First-principles data

Compound & Space group & Case & Method & Remark & Result & experiment \\
\hline
rutile SnO$_{2}$ & - & - & SevenNet-l3i5 (machine-learned potential) & - & formation energy -1.64 eV per atom & formation enthalpy = -579 kJ/mol (298 K) \\
MnSe & P63/mmc & - & HSEsol & - & calculated direct gap E$_{g}$,dir 2.330 eV; highest spin magnetic moment among all atomic sites 4.330 μ_B & MnSe (F-43m): band gap = 3.4 eV (film) \\
Er$_{3}$Cr$_{3}$Ge$_{2}$As & P2$_{1}$/m & - & GGA-PBE & - & cell volume per atom 19.2 Å3/atom & - \\
GaAl$_{3}$O$_{6}$ & R$\bar{3}$ & +2% uniaxial strain along [11-20] & GGA-PBEsol & doubtful & directional harmonic mean hole mass ⟨1/m$_{h}$*⟩⁻¹ 1.856 mₑ & - \\
Ge2SnSiO8 & Immm & -1.6% biaxial strain in the (010) plane & rigid-ion Morse (force field) & - & strain energy 9.109 meV per atom; ⟨σ$_{∥}$⟩ (tension positive) -9.555 GPa & - \\
CsTlCl3 & Pm-3m & - & GGA-PBEsol & - & D(E) averaged from about 0.2 eV below to about 0.2 eV above E$_{F}$ 0.204 states/eV per atom & - \\
Ca2BrI3 & P3m1 & on the lattice of Pb2BrI3 & HSE06@PBE & - & calculated energy gap 4.99 eV & - \\
Ba2ZrTiO6 & Fm-3m & started as Fm-3m & GGA-PBEsol & - & calculated energy gap 2.34 eV & Ba2ZrTiO6 (alloy, Pm-3m): band gap = 3.3 eV (diffuse reflectance) \\
HgZnS$_{2}$ & P6$_{3}$mc & at 3 GPa & PBE+U & - & directional harmonic mean hole mass ⟨1/m$_{h}$*⟩⁻¹ 0.262 mₑ & - \\
AlB$_{5}$N$_{6}$ & P3m1 & - & r²SCAN+D3(BJ) & - & formation energy -0.94 eV per atom & - \\
B2 NiMn & Pm$\bar{3}$m & on the lattice of NiTi & GGA-PBE & - & magnetic moment per atom 2.25 Bohr magnetons per atom & - \\
α-Ti & P6$_{3}$/mmc & - & GGA-PBE & - & D(E) averaged from about 0.2 eV below to about 0.2 eV above E$_{F}$ 1.098 states/eV per atom; mean carrier speed at the Fermi energy 2.707 10⁵ m/s & - \\